Calculated properties

Mg28CdZn2GeO32 in I4/mmm
functional: r2SCANh
atomic volume: 9.6 A^3/atom

Ti5NbC6 in C2/m
functional: r²SCAN
enthalpy of formation: -0.95 eV/atom

potassium calcium lanthanum fluoride (KCa2LaF8) in I4/mmm
functional: HSE06
computed minimum direct band gap: 8.94 eV
crystallographic density Dx: 3.71 g/cm^3
ΔE vs. competing phases: 31 meV per atom

hafnium titanium oxide (Hf2TiO6) in P42/mnm, neutral missing O atom (v_O), O-rich chemical potentials
functional: r²SCAN
E_form: 6.62 eV

zinc beryllium oxide (Zn3BeO4) in I-42m
functional: r2SCAN+rVV10
conduction-band density of states effective mass: 0.29 m_e
hole DOS mass: 3.06 m_e
minimum energy separation to the next conduction band for states near the CBM: 3.89 eV
lightest principal electron mass: 0.29 m_e
heaviest principal electron mass: 0.30 m_e
abs(Ec↑ − Ec↓): 0.00 eV

Mg-Cu-In compound Mg4CuIn3 in P4/mmm, (001) surface
functional: r²SCAN
surface energy: 0.75 J m⁻²

Zr-Ni-Ir compound ZrNi4Ir in F-43m
functional: r²SCAN
elongation of the equilibrium crystal habit: 1
flatness of the minimum-surface-energy crystal shape: 1
proportion of the equilibrium particle surface occupied by the dominant facet type: 49 %
area-weighted mean surface energy from the Wulff construction: 2.358 J m⁻²
formation energy ΔEf for a 5 nm crystallite: -0.160 eV/atom
Wulff shape sphericity Ψ: 0.97

HoRh3B2 in P6/mmm, (11-21) surface
functional: r²SCAN
adsorption energy E_ads of H at the r2SCAN level: -0.89 eV
adsorption energy E_ads of S at the r2SCAN level: -2.276 eV
E_ads(H) − E_ads(S) (r2SCAN): 1.39 eV

alpha-Tb, NSP calculation
functional: r2SCAN+D4
atomic volume: 32.3 A^3/atom
observed: Tb (P63/mmc): volume 32.13 Å³/atom (diffraction)

ZnN2H4Te in P21, scheme: MBD-FI, parts: layers
functional: HSE06+TS (on r2SCAN+D4's structures)
exfoliation energy from HSE06 with the Tkatchenko–Scheffler correction: 26.5 meV/Å²

yttrium nickel germanide (Y3Ni2Ge3) in Cmcm
functional: r²SCAN
crystallographic density Dx: 6.59 g/cm^3
ΔE vs. competing phases: -8 meV per atom
cohesion energy: 5.04 eV/atom
N(EF): 0.30 per eV per atom

Hf2Cu2Ga3 in Cmcm, (150) surface
functional: r²SCAN
surface energy: 1.78 J m⁻²

zirconium titanium indium nitride (ZrTiInN) in P-3m1
functional: HSE06
net spin moment: 0.04 μ_B/atom

hafnium cobalt silicide (HfCo3Si2) in Pmmn
functional: r²SCAN
remark: the magnetic order is undecided
maximum on-site magnetic moment: 0.97 μ_B
saturation magnetisation μ_0M_s: 0.00 T
absolute DOS spin polarization at EF: 0.00 %
FM stabilisation energy against the most favourable competing order: -1 meV per magnetic atom

Sc15IrC8 in P3m1
functional: r²SCAN
enthalpy of formation: -0.51 eV/atom

Sc-Ni-Al compound Sc3Ni4Al in R-3m
functional: r²SCAN
modulus of rigidity: 52 GPa
elastic modulus (E): 138 GPa

La3AsTe3 in P21/m, (001) surface
functional: r²SCAN
remark: on (001), O next to La, H to Te
H2O dissociated-state energy with the fragments next to each other (r2SCAN meta-GGA): -0.93 eV

full-Heusler LiPd2Ge, (110) surface
functional: r²SCAN
surface energy: 0.92 J m⁻²

CaAgAsO4 in Pnma
functional: r²SCAN
atomic volume: 14.8 A^3/atom

ZrOSe in P213
functional: r²SCAN
enthalpy of formation: -2.63 eV/atom

nickel copper tin antimonide (NiCuSnSb) in Pmma
functional: r²SCAN
net spin moment: 0.00 μ_B/atom

Hf3Os3GeAs2 in P-62m, (20-21) surface
functional: r²SCAN
surface energy: 1.68 J m⁻²

thallium tantalum oxide (TlTaO4) in P2/c
functional: r²SCAN
net spin moment: 0.00 μ_B/atom

Y2CoGa8 in P4/mmm, (113) surface, no spin
functional: r²SCAN
work function: 4.14 eV

ErMnSi in Pnma, (102) surface
functional: r²SCAN
surface energy: 1.57 J m⁻²

K4Bi2O5 in P-1
functional: HSE06
computed Eg: 3.69 eV

ordered InSb0.5P0.5 in I-42d, start: r²SCAN
functional: GW (G₀W₀@r2SCAN)
computed Eg: 0.72 eV

Cu2GeSeS2 in Imm2
functional: HSE06
computed minimum direct band gap: 0.69 eV
computed band gap including spin-orbit coupling: 0.69 eV

silver sulfide (AgS2) in Pa-3
functional: r2SCAN+rVV10
bulk modulus B: 71 GPa

Fe2Co5Ni5 in C2/m
functional: r²SCAN
modulus of rigidity: 86 GPa
elastic modulus (E): 226 GPa

rutile SnO2 in P42/mnm
functional: r2SCAN+U
computed minimum direct band gap: 1.77 eV
observed: band gap 3.6 eV (tetragonal)

chalcopyrite AgGaTe2
functional: HSE06
computed Eg: 1.19 eV
observed: band gap 1.15 eV